When Ba$_6$Al$_4$(B$_6$O$_{13}$)(B$_6$O$_{14}$)(BO$_3$)$_2$ (P$\bar{1}$) (r²SCAN-relaxed geometry) is calculated with an optimally tuned hybrid with spin-orbit coupling, the calculated least direct gap is 8.09 eV.

We ran DFT-PBEsol on K3SbS4 (Cmc21) and found that its lattice constant a is 10.586 Å, its lattice constant b is 11.266 Å and its lattice constant c is 7.648 Å. Experimentally, K3SbS4 (Cmc21) has a = 10.712, b = 11.289, c = 7.705 Å (diffraction, on the paper's own axes).